DFT results

Formula; Space group; System; Functional; Remark; Mean atomic volume [Å3/atom]; observed
Ni3Co3FeMn; Cmmm, No. 65; -; vdW-DF2; -; 12.0; -
Ga2Al2BaO7; P63/m, No. 176; -; DFT-r2SCAN; -; 12.2; -
W4Ti; Fmmm, No. 69; -; MACE-MPA-0 (machine-learned potential); -; 16.1; -
CBr2Se4; Pna21, No. 33; -; HSE06+D3; -; 28.8; volume = 26.82 Å³/atom (diffraction)
SnPbTe2; P4/mmm, No. 123; -; DFT (LDA); -; 31.2; -
Zr5Te4; I4/m, No. 87; -1.5% biaxial strain in the (001) plane; DFT-PBEsol; -; 23.7; unstrained Zr5Te4 (I4/m): volume = 24.74 Å³/atom (293 K, diffraction)
GaTa2Si; P63/mmc, No. 194; -; vdW-DF-C09; -; 17.3; -
Ga4BN4As; R3m; at 1 GPa; PET-MAD-S 1.6 (machine-learned potential); -; 12.4; -
SeO2Cl2; Fdd2, No. 43; -; r2SCAN+D3(BJ); -; 22.4; -
Zn3STe2; I212121, No. 24; -; DFT-PBEsol; -; 22.5; -
Pd5V; Cmmm, No. 65; -0.8% biaxial strain in the (100) plane; DFT-PBEsol; -; 14.1; -
IrFe5; Cmmm, No. 65; -; DFT-PBEsol; -; 11.8; -
Ta2CN; P-3m1, No. 164; -; DFT (LDA); -; 10.5; -
RhTlCs2Cl6; Fm-3m, No. 225; -; DFT (LDA); -; 27.3; -
PF3; P63; at 2 GPa; r2SCAN+D3(BJ); -; 14.0; -
Al5NiPt2Co2; Amm2, No. 38; -; DFT-PBEsol; -; 12.7; -
Pd2CoMgB; P4/mmm, No. 123; -; DFT-r2SCAN; -; 13.1; -
WIrO4; I41md, No. 109; -; DFT-r2SCAN; -; 11.2; -
PtRuIr2Ca4N4; Fmmm, No. 69; -; DFT-r2SCAN; -; 16.6; -
L12 TiAl3; Pm-3m; -; MACE-MPA-0 (machine-learned potential); -; 15.5; -
AlIrZrCa; F-43m, No. 216; -; DFT-HSE06; -; 18.0; -
Zn3Ni2Nb; P4/mmm, No. 123; -; DFT-r2SCAN; -; 13.0; -
Sn2GeTe6; R-3, No. 148; -; rev-vdW-DF2; -; 30.1; -
AuMgP; P63/mmc, No. 194; at 4 GPa; vdW-DF2; -; 19.1; -
GaCsSe2; Immm, No. 71; at 8 GPa; rMS-RPBEl; -; 27.3; -
TiRuCu; Cmcm; -; DFT-PBEsol; -; 13.3; -
In2Se; Fmm2, No. 42; -; DFT-r2SCAN; -; 28.1; -
RbCsO2; C2, No. 5; C2 order with 62% unlike pairs; SevenNet-l3i5 (machine-learned potential); -; 24.9; -
Ga2Ti2Fe; P4/mbm, No. 127; -1.5% biaxial strain in the (001) plane; DFT-r2SCAN; doubtful; 15.0; -
Al7As4Sb3; R3, No. 146; -; DFT (LDA); -; 25.1; -
AlGa6La; P4/mmm, No. 123; +3% uniaxial strain along [110]; DFT-PBEsol; -; 19.9; -
In4SnC2S; P-6m2; -; WC; -; 18.6; -